DFT results

crystal, symmetry, system, functional, remark, total magnetic moment per atom [μB/atom], lab value
CdNi4O8Zn, "I-4, No. 82", -, HSE06 hybrid DFT, -, 0.3, -
CdI2-type Br2Fe, -, -, GGA-PBE, -, 1.3, "saturation moment per atom = 1.416 μB (in a saturating field, 4.2 K, magnetization above the metamagnetic transition at 3.15 T)"
CoSi2TiZr (100) surface, "I-4m2, No. 119", film 7.6 angstroms in thickness, GGA-PBEsol, -, 0.1, -
CoRu, R-3m, "(11-20) surface, 9.0 Å film", DFT-LDA, -, 0.5, -
AlRh, -, "(110) surface slab, thickness ≈ 8 Å, Fe substituted for the outermost Al", PW91, -, 1.0, -
CaIr2O6Sr, "Amm2, No. 38", -, GGA-PBEsol, -, 0.0, -
MnFePtNi9, Amm2, -, GGA-PBEsol, -, 1.0, -
BiFe2O6Ti, "R3, No. 146", -, GGA-PBEsol, not the ground state, 0.9, -